HfCaNa2Te4 in P2/m, #10, under 4 GPa pressure by PBEsol (remark: without LO-TO splitting) => highest-frequency Γ mode without LO–TO splitting 233 cm-1
YSc2InN4 in P4mm, +2.25% biaxial strain in the (001) plane by r2SCAN => ΔE vs. the undeformed cell 12.77 meV per atom, mean in-plane stress (negative in compression) 7.133 GPa
MgZnLa4N4 in Cmmm by PET-OMAD-S (machine-learned potential) => bulk modulus B 99 GPa
In2TeS in Pmn21 by LDA (remark: doubtful: it relaxed to a cell whose proportions differ from the given one's by over 8%) => mean atomic volume 26.8 Å³/atom
ZnPtRuZr in Pmmm, #47 by SG4 => calculated E_gap 0.00 eV
SnZrHfSe6 in P312, #149, ε_biax = -1% in the (0001) plane by r2SCAN+D3(BJ) => lattice strain perpendicular to the (0001) planes 0.555 %
Nb3LiO8 in Cm, #8, under 2 GPa pressure by HSE06 => calculated E_gap 3.87 eV [experiment: Nb3LiO8 (P21/c) at ambient pressure: band gap = 3.89 eV (powder, optical absorption edge)]
Bi2Li2O2SSe in P4mm, #99 by HSE06+D3(BJ) => calculated E_gap 2.12 eV
ZnPd5Se in P4/mmm, #123 by PBEsol => DOS near EF (about ±0.2 eV) 0.252 states/eV per atom
Zn2Pb3STe4 in Cm, #8 by B1WC => calculated E_gap 1.43 eV
In2Cu4TiHf in P4/mmm, #123 by PET-OMat-S (machine-learned potential) => E_f -0.14 eV atom⁻¹
CdZn3S3Se in P3m1 by r2SCAN => electron band mass 0.17 m_0
MgGeP2O8 in C2/m, #12 by r2SCAN-L (remark: doubtful) => mh* (harmonic average over directions) 1.960 m_0
InScN2 in R3m, #160 by PET-MAD-S 1.6+D3(BJ) (machine-learned potential) => bulk modulus B 139 GPa
OsRb2O2F4 in C2/m, #12, strained +1.5% in shear between [010] and [100] by HSE06 => calculated E_gap 3.18 eV
Zn2SSe in P-4m2, +1.6% biaxial strain in the (001) plane by r2SCAN => static relative permittivity 9.2
ZnCa2Te2S in Immm, #71 by PBEsol (remark: without LO-TO splitting) => highest-frequency Γ mode without LO–TO splitting 261 cm-1
NbTiHfN3 in I4mm, #107 by PBEsol+DMFT => largest persistent d-electron local moment in the paramagnet 0.095 μ_B, max. instantaneous d moment 1.602 μ_B, mass enhancement factor 1.145
ZnHgS2 in P3m1, #156 by HSE06 => mean atomic volume 22.9 Å³/atom
Zn4MgSSe4 in I-4m2, #119, -1% strain applied along the [001] axis by HSE06 (remark: without LO-TO splitting) => highest-frequency Γ mode without LO–TO splitting 344 cm-1
ScZrIr2 in P4/mmm by HSE06 => elastic constant C13 139.3 GPa, elastic constant C33 295.3 GPa, elastic constant C44 79.72 GPa, Poisson's ratio from the Hill-averaged bulk and shear moduli 0.306, polycrystalline longitudinal sound velocity 4.789 km s⁻¹, speed of sound (shear waves, polycrystal) 2.530 km s⁻¹
Sn2Cu5In in Amm2, #38 by optB86b-vdW (remark: doubtful) => DOS near EF (about ±0.2 eV) 0.234 states/eV per atom
tellurantimony (Sb2Te3) by rVV10 => mean atomic volume 34.1 Å³/atom [experiment: volume = 31.24 Å³/atom (diffraction)]
Al2MgO4 in Imma, #74 by GAM => mean atomic volume 9.5 Å³/atom [experiment: Al2MgO4 (Fd-3m): volume = 9.45 Å³/atom (diffraction)]